SrTa2O6 (#123) / PBEsol / volume: 13.7 Å³/atom [measured: SrTa2O6 (Pnma): volume = 13.12 Å³/atom (diffraction)]